According to r2SCAN meta-GGA, OsCs3O4 (I4/mmm) has a formation energy from the elements of -1.50 eV per atom. At the rev-vdW-DF2 level, SnZnY (P63/mmc) shows a formation energy from the elements of -0.65 eV per atom. According to r2SCAN meta-GGA, TaSc2C2 (C2/c) has a formation energy from the elements of -0.72 eV per atom. At the r2SCAN meta-GGA level, Ga2NiLu (Cmcm) shows a formation energy from the elements of -0.68 eV per atom. At the r2SCAN+rVV10 level, HfSe2S (P-1) shows a formation energy from the elements of -1.27 eV per atom. At the r2SCAN meta-GGA level, spinel Cr2CdO4 (Fd-3m) shows a formation energy from the elements of -2.13 eV per atom. At the r2SCAN meta-GGA level, Co3Y (Cmcm) shows a formation energy from the elements of -0.09 eV per atom. According to r2SCAN meta-GGA, Ag2O3 (Fdd2) has a formation energy from the elements of -0.04 eV per atom. As measured, it has a formation enthalpy of 33.9 kJ/mol (298 K). According to r2SCAN+rVV10, Ge2AsTe3 (Immm) has a formation energy from the elements of 0.06 eV per atom. According to r2SCAN meta-GGA, SnEr2C (P63/mmc) has a formation energy from the elements of -0.72 eV per atom. According to r2SCAN meta-GGA, NiMo3 (Pm-3n) has a formation energy from the elements of 0.07 eV per atom. According to r2SCAN meta-GGA, KO3 (I4/mcm) has a formation energy from the elements of -0.67 eV per atom. In experiments on it, the formation enthalpy is -259.8 kJ/mol (powder). According to r2SCAN meta-GGA, FeUSi (Pnma) has a formation energy from the elements of -0.36 eV per atom. At the r2SCAN meta-GGA level, TbRbS2 (R-3m) shows a formation energy from the elements of -2.16 eV per atom. According to HSE06 hybrid DFT, delta-ULu6O12 has a formation energy from the elements of -3.65 eV per atom. According to HSE06 hybrid DFT, Bi4Au3La3 (I-43d) has a formation energy from the elements of -0.96 eV per atom.